## Cs3LaY2S6 (Cm, No. 8)
DFT-PBEsol results
low-frequency dielectric constant: 13

## Ti3Zn2Si (P4/mmm, No. 123)
DFT-PBEsol results
atomic volume: 15 Å^3/atom

## KNaTeBr6 (P312, No. 149), +1% strain applied along the [11-20] axis
DFT-r2SCAN results
remark: without LO-TO splitting
highest optical phonon frequency at Γ: 195 cm^-1

## CaBi2O6 (P-31m, No. 162)
SCAN0 results
theoretical VBM–CBM gap: 3.5 eV

## LiTiCu4 (F-43m, No. 216), same cell size and shape as LiZrCu4
LAK results
theoretical VBM–CBM gap: 0.0 eV

## CrBr2Cl (P1)
r2SCAN+rVV10 results
remark: doubtful
electron effective mass m*: 2.22 m0

## TiW2Pt (Ama2, No. 40)
PET-OMAD-S (machine-learned potential) results
lowest q = 0 optical phonon frequency ν_opt (minus sign if imaginary): 80.42 cm^-1

## Y3AuAg2 (P-3m1)
BEEF-vdW results
average DOS within approximately ±0.2 eV of the Fermi level: 0.706 states/eV per atom

## Ag3In2GaS6 (C2/m, No. 12)
PBE0 results
remark: doubtful: it includes the strain energy of another functional's geometry
mixing enthalpy with respect to R-3m AgGaS2 and R-3m AgInS2: 8.262 meV atom⁻¹

## BaSrSn (F-43m, No. 216)
MS2 results
enthalpy of formation: -0.6 eV/atom

## orthorhombic BaSi2, +0.5% strain applied along the [001] axis
DFT-PBEsol results
theoretical VBM–CBM gap: 0.6 eV
expt.: unstrained BaSi2 (Pnma): band gap = 1.3 eV

## Rb2TlKH4 (Cmmm, No. 65)
DFT-HSE06 results
crystallographic density Dx: 3.584 g/cm3
average distance from each atom to its closest neighbor: 2.876 Å
a-axis length: 8.172 Å
cell parameter along the b axis: 11.53 Å
lattice parameter c: 4.114 Å
average of the 6 shortest interatomic distances from the Tl site: 2.887 Å

## L12 MnPt3 (Pm-3m), +2% biaxial strain in the (111) plane
SCAN results
average DOS within approximately ±0.2 eV of the Fermi level: 0.648 states/eV per atom
⟨vF⟩: 4.847 10⁵ m/s
spin polarization near EF: 28.21 %
largest atomic spin magnetic moment: 4.045 μB
strain energy per atom: 14.90 meV atom⁻¹
direction-averaged in-plane stress σip (positive for tension): 8.030 GPa
expt.: unstrained MnPt3 (Cu3Au type, Pm-3m): ordered moment = 3.6 μB (for Mn, 77 K, neutron diffraction and magnetization)

## SbSBr (C2/m, No. 12), under 4 GPa
HSE06+D3 results
atomic volume: 24 Å^3/atom
expt.: SbSBr (Pnma) at ambient pressure: volume = 26.75 Å³/atom (diffraction)

## Na2HfI6 (R-3, No. 148)
rVV10 results
remark: doubtful
electron effective mass m*: 1.52 m0

## AgMgInS3 (Cm, No. 8)
DFT-r2SCAN results
remark: without LO-TO splitting
highest optical phonon frequency at Γ: 368 cm^-1